DFT results

We ran MACE-MPA-0 (machine-learned potential) on Cu₇Pd₂ (space group P-31m, No. 162) and found that its ΔE_f is -0.05 eV atom⁻¹.

As measured, undoped LaNbO4 (monoclinic fergusonite, C2/c) has a band gap of 4.35 eV (powder, UV-vis diffuse reflectance). We ran HISS on a tantalum dopant on a niobium site in LaNbO₄ (space group I4₁/a, No. 88) (1 out of 8) and found that its calculated largest eigenvalue gap in the neighborhood of the Fermi level is 6.756 eV and its calculated energy separation between the highest filled and lowest empty states is 6.756 eV.